DFT results

Nb₂Co₃Cu [Ama2, #40], (110) surface plane, t_film = 8.5 Å by vdW-DF2 -> calculated energy gap 0.00 eV
Nb₃Pd₂ [I4/mmm, #139], (101) surface plane, t_film = 5.5 Å by HSE06 -> calculated energy gap 0.00 eV
CoNi2Al4 [C2/m], (001) surface, 12.4 Å film by GGA-PBEsol -> calculated energy gap 0.00 eV
Rb₂Al₂Se₃S [Pm, #6] by N12-SX -> calculated energy gap 3.75 eV
KNaZnO₂ [C2/c, #15] by HSE12 -> calculated energy gap 3.85 eV
NaFeP [P4/nmm, #129], (100) surface plane, t_film = 11.3 Å by r²SCAN (remark: doubtful) -> calculated energy gap 0.00 eV
TaO [Pm3̄m, #221], (110) surface plane, t_film = 12.8 Å by HISS -> calculated energy gap 0.00 eV
LaAu3Al3, (100) film, about 9 Å thick (on the ordered crystal's own axes) by HISS -> calculated energy gap 0.00 eV
RbMg₂Hg₂As₃ [Pmmm, #47] by LAK -> calculated energy gap 0.34 eV
MgSn4ZnO6 [Cm], sheet, 1 layer by HSE06+D3 -> calculated energy gap 3.24 eV
ScIn₄N₅, (100) surface slab, ≈7-Å-thick layer, film plane {310} in the underlying cubic frame, outermost In exchanged for Y by HSE06 -> calculated energy gap 1.15 eV
MoIr₅ [Amm2, #38] by r²SCAN -> calculated energy gap 0.00 eV
HfTaSe [P4/nmm], sheet, 1 layer by LDA -> calculated energy gap 0.00 eV
MgScNi, (001) film, about 8 Å thick (on the ordered crystal's own axes), with Zn for the outermost Mg by HSEsol+SOC -> calculated energy gap 0.00 eV
Zn₄SSe₃ [P3m1, #156], (112̄0) surface plane, t_film = 3.9 Å by HSE06 -> calculated energy gap 3.85 eV
Mg₂Ag₂BiSb [Imma, #74] by HISS -> calculated energy gap 0.00 eV
Ta2Se [P4/nmm], sheet, 1 layer by rMS-RPBEl -> calculated energy gap 0.00 eV [measured: bulk Ta2Se (P4/nmm): band gap = 0 eV (a metal, no gap)]
HgTl, (110) surface slab, approximately 11 Å thick, with Zn on the outermost Hg sites by HSE06 -> calculated energy gap 0.00 eV
Y₆Al₂O [Fm3̄m, #225], (111) surface plane, t_film = 5.5 Å by HISS -> calculated energy gap 0.00 eV
VCo₃Ga₂ [P4/mmm, #123], (101) surface plane, t_film = 10.4 Å by HSE03 -> calculated energy gap 0.00 eV
SrAl₂O₄ [C2, #5] by r2SCANh -> calculated energy gap 5.72 eV [measured: SrAl2O4 (P21): band gap = 6.5 eV]
Mo4TeS7 [R3m] by vdW-DF-cx -> calculated energy gap 0.91 eV
monoclinic Li₂ZrO₃ by GGA-PBEsol -> calculated energy gap 3.86 eV [measured: smallest direct gap = 5.5 eV (powder, UV-vis diffuse reflectance)]
SrCaAu₂Ga₂ [P3̄m1, #164], (112̄0) surface plane, t_film = 9.1 Å by rev-vdW-DF2 -> calculated energy gap 0.00 eV